1. tetragonal GeS$_2$ in P4$_2$/nmc, ε$_{biax}$ = -4.5% in the (001) plane: PBE+D3(BJ) a-axis length 3.326 Å, c 11.22 Å, ρ 3.657 g/cm³, mean nearest-neighbour (NN) spacing 2.215 Å, shortest S–X distance (X in the first shell) 2.215 Å, first-shell S bond distance (max.) 2.215 Å [measured: unstrained GeS2 (P42/nmc): a = 3.469, c = 10.975 Å (powder, Rietveld refinement); unstrained GeS2 (phase not stated): density = 3.01 g/cm³]
2. monoclinic HfZr$_2$N$_3$ in P2/m, ε$_{biax}$ = +0.75% in the (001) plane: PBE a-axis length 5.656 Å, lattice parameter b 3.257 Å, c 7.890 Å, ρ 9.207 g/cm³, mean nearest-neighbour (NN) spacing 2.280 Å, shortest N–X distance (X in the first shell) 2.261 Å
3. monoclinic HfZrO$_4$ in Pc, ε$_{biax}$ = -3% in the (001) plane: PBEsol a-axis length 4.876 Å, lattice parameter b 5.073 Å, c 5.157 Å, ρ 8.688 g/cm³, mean nearest-neighbour (NN) spacing 2.036 Å, shortest Hf–X distance (X in the first shell) 1.998 Å
4. orthorhombic W$_2$MoSi$_6$ in C222, ε$_{biax}$ = +0.5% in the (001) plane: PBEsol a-axis length 4.596 Å, lattice parameter b 7.970 Å, c 6.569 Å, ρ 8.725 g/cm³, mean nearest-neighbour (NN) spacing 2.552 Å, shortest W–X distance (X in the first shell) 2.568 Å
5. paraelectric LiNbO$_3$ in R$\bar{3}$c, ε$_{biax}$ = +3% in the (0001) plane: PBEsol a-axis length 5.335 Å, c 13.36 Å, ρ 4.473 g/cm³, mean nearest-neighbour (NN) spacing 2.007 Å, shortest Li–X distance (X in the first shell) 2.078 Å, first-shell Li bond distance (max.) 2.078 Å [measured: unstrained LiNbO3 (R-3c): a = 5.138, c = 13.499 Å (diffraction); unstrained LiNbO3 (trigonal, R3c): density = 4.64 g/cm³ (X-ray density)]
6. orthorhombic TiSi in Cmmm: PBEsol a-axis length 3.631 Å, lattice parameter b 4.106 Å, c 3.786 Å, ρ 4.470 g/cm³, mean nearest-neighbour (NN) spacing 2.623 Å, shortest Ti–X distance (X in the first shell) 2.623 Å [measured: TiSi (Pnma): density = 4.21 g/cm³ (X-ray)]
7. InBP2 in R3m, at 4.5 GPa: PBEsol a-axis length 3.536 Å, c 18.74 Å, ρ 4.604 g/cm³, mean nearest-neighbour (NN) spacing 2.092 Å, shortest B–X distance (X in the first shell) 1.918 Å, first-shell B bond distance (max.) 2.119 Å
8. monoclinic NbMoN$_2$ in Cm, ε$_{biax}$ = +2% in the (001) plane: PBEsol a-axis length 12.69 Å, lattice parameter b 2.936 Å, c 7.517 Å, ρ 8.616 g/cm³, mean nearest-neighbour (NN) spacing 2.181 Å, shortest Nb–X distance (X in the first shell) 2.171 Å
9. trigonal MnFeTe$_2$ in P$\bar{3}$m1: PBE a-axis length 4.144 Å, c 5.321 Å, ρ 7.679 g/cm³, mean nearest-neighbour (NN) spacing 2.666 Å, shortest Te–X distance (X in the first shell) 2.672 Å, first-shell Te bond distance (max.) 2.809 Å
10. rhombohedral EuCO$_3$ in R3m, P = 3 GPa: PBE a-axis length 5.106 Å, c 8.297 Å, ρ 5.638 g/cm³, mean nearest-neighbour (NN) spacing 1.544 Å, shortest C–X distance (X in the first shell) 1.298 Å, first-shell C bond distance (max.) 1.298 Å
11. rhombohedral Al$_2$PAs in R3m, P = 1 GPa: PBE a-axis length 3.954 Å, c 19.38 Å, ρ 3.034 g/cm³, mean nearest-neighbour (NN) spacing 2.400 Å
12. orthorhombic GeSi$_3$ in Fmm2, ε$_{biax}$ = +2% in the (100) plane: PBE a-axis length 3.882 Å, lattice parameter b 9.723 Å, c 9.841 Å, ρ 2.805 g/cm³, mean nearest-neighbour (NN) spacing 2.403 Å, shortest Ge–X distance (X in the first shell) 2.427 Å
13. orthorhombic Ga in Cmce, +0.8% [010] uniaxial strain: PBEsol a-axis length 4.489 Å, lattice parameter b 7.707 Å, c 4.506 Å, ρ 5.942 g/cm³, mean nearest-neighbour (NN) spacing 2.504 Å, shortest Ga–X distance (X in the first shell) 2.504 Å [measured: Ga (Cmce): a = 4.523, b = 7.661, c = 4.524 Å (diffraction, on the paper's own axes); unstrained Ga (Cmce): density = 5.93 g/cm³ (293 K)]
14. rhombohedral MgMn$_3$O$_7$ in R$\bar{3}$: PBE+U a-axis length 7.663 Å, c 14.75 Å
15. rhombohedral Cs$_4$TiGeCl$_{12}$ in R$\bar{3}$m, P = 2 GPa: PBE a-axis length 7.135 Å, c 34.92 Å, ρ 3.487 g/cm³, mean nearest-neighbour (NN) spacing 2.615 Å, shortest Cl–X distance (X in the first shell) 2.329 Å, first-shell Cl bond distance (max.) 2.355 Å
16. CrNbF6 in I4/mmm, +4.5% biaxial strain in the (001) plane: r²SCAN a-axis length 5.908 Å, c 8.390 Å, ρ 2.936 g/cm³, mean nearest-neighbour (NN) spacing 2.018 Å, shortest Nb–X distance (X in the first shell) 1.911 Å, first-shell Nb bond distance (max.) 2.077 Å [measured: unstrained CrNbF6 (I4/mmm): a = 5.54, c = 8.453 Å (293 K, diffraction)]